Computed values

DFT (r2SCAN) run on MgIn11 in P4/mmm finished: atomic volume = 25.6 Å^3/atom
DFT (r2SCAN) run on ZrPdCuAl in #164 finished: atomic volume = 16.2 Å^3/atom
DFT (r2SCAN) run on Y3Sc3RhSi2 in Amm2 finished: atomic volume = 22.6 Å^3/atom
r²SCAN+rVV10 run on TiTaTe4 in P-3m1 finished: atomic volume = 27.3 Å^3/atom
DFT (r2SCAN) run on BaSr2In6 in P6/mmm finished: atomic volume = 33.7 Å^3/atom
DFT (r2SCAN) run on Ir₂Zn in #164 finished: atomic volume = 14.0 Å^3/atom
r²SCAN+U run on SrNiTi(PO₄)₃ in #146 finished: atomic volume = 12.5 Å^3/atom
DFT (r2SCAN) run on Ti₄V₃Cr₅ in #38 finished: atomic volume = 13.8 Å^3/atom
DFT (r2SCAN) run on L21 ScNi₂Ga finished: atomic volume = 13.4 Å^3/atom; vs lab value: volume 13.67 Å³/atom (diffraction)
DFT (r2SCAN) run on LaRh₂Bi₂ in #11 finished: atomic volume = 23.7 Å^3/atom
r²SCAN+rVV10 run on Y₂BiSb in #166 finished: atomic volume = 30.3 Å^3/atom
r²SCAN+rVV10 run on In₂GeTe in #122 finished: atomic volume = 32.2 Å^3/atom
DFT (r2SCAN) run on TiRuPdAl in #99 finished: atomic volume = 14.4 Å^3/atom
DFT (r2SCAN) run on Ca3Au2Zn in Pnma finished: atomic volume = 25.8 Å^3/atom
DFT (r2SCAN) run on Cu₂MgAlS₄ in #121 finished: atomic volume = 19.3 Å^3/atom
DFT (r2SCAN) run on NiPd6Ag2 in Fmmm finished: atomic volume = 15.1 Å^3/atom
r²SCAN+rVV10 run on K2TiTe2S in C2/c finished: atomic volume = 33.0 Å^3/atom
r²SCAN+rVV10 run on Rb₃SbO₄ in #121 finished: atomic volume = 24.2 Å^3/atom
DFT (r2SCAN) run on LaPt2GeSi in P4/nmm finished: atomic volume = 18.9 Å^3/atom
r²SCAN+rVV10 run on K₃TlI₄ in #139 finished: atomic volume = 42.7 Å^3/atom
r²SCAN+rVV10 run on RbK3Au2As2 in Pm finished: atomic volume = 29.5 Å^3/atom
r²SCAN+rVV10 run on CuBr₃ in #2 finished: atomic volume = 26.6 Å^3/atom
DFT (r2SCAN) run on AgPdAsO₆ in #163 finished: atomic volume = 11.0 Å^3/atom
r²SCAN+rVV10 run on BSeF in #6 finished: atomic volume = 15.2 Å^3/atom